[PBEsol] Hf₄CrCN₄ [I4mm]: volume per atom = 11.1 Å³/atom
[EAM (force field)] AuAg [I4₁/amd], started as Fddd: volume per atom = 16.7 Å³/atom
[rSCAN] elpasolite Cs₂NaYBr₆ [Fm3̄m]: volume per atom = 36.2 Å³/atom; vs experimental value: volume 36.12 Å³/atom (diffraction)
[HSE06] Hf₄Pt₄InGaSb₂ [I4̄]: volume per atom = 20.6 Å³/atom